DFT results

When SrCu2O2 (I41/amd) is measured, a = 5.469, c = 9.826 Å (powder) and the density is 5.51 g/cm³ (single crystal, direct density measurement). When SrCu2O2 in I41/amd is calculated with HSE06, the lattice parameter a is 5.511 Å, the unit-cell edge length c is 9.834 Å, the density ρ is 5.487 g/cm^3 and the average nearest-neighbor distance ⟨dNN⟩ is 1.968 Å.

In experiments on unstrained Al2Se3 (defect wurtzite, P63mc), the band gap is 3.1 eV (300 K). When orthorhombic dialuminum triselenide in No. 33 (uniaxially strained by +0.8% along [100]) is calculated with evGW0@r2SCAN, the calculated minimum direct band gap is 2.088 eV.

We ran BEEF-vdW on tetragonal CaMgSb in No. 139 (-3% [001] uniaxial strain, lateral dimensions fixed) and found that its D(E) averaged from about 0.2 eV below to about 0.2 eV above EF is 0.237 states/eV per atom, its ΔE vs. the undeformed cell is 7.241 meV/atom and its uniaxial stress (+ tensile, − compressive) is -2.901 GPa.

When tetragonal WRu2Ga in No. 123 is calculated with r2SCAN, the lattice parameter a is 2.988 Å, the unit-cell edge length c is 6.322 Å, the density ρ is 13.41 g/cm^3 and the average nearest-neighbor distance ⟨dNN⟩ is 2.618 Å.

We ran HSE06 on tetragonal Mg5Zr4 in No. 139 (ε_biax = +1% in the (110) plane) and found that its volume is 23.0 Å³ per atom.

When trigonal MgYRh2Sn2 in No. 164 is calculated with r2SCAN, the density ρ is 7.675 g/cm^3, the average nearest-neighbor distance ⟨dNN⟩ is 2.760 Å, the lattice parameter a is 4.449 Å, the unit-cell edge length c is 7.023 Å and the mean Sn-site bond distance (CN = 4) is 2.670 Å.

We ran MACE-MPA-0 (machine-learned potential) on tetragonal Hf3NiRh2 in No. 123 and found that its formation energy from the elements is -0.74 eV per atom.

We ran HSE06 on In2GaSb3 in C2/m (C2/m order) (remark: doubtful: it includes the strain energy of another functional's geometry) and found that its total-energy difference E − E(ordered Immm) is -5.367 meV/atom.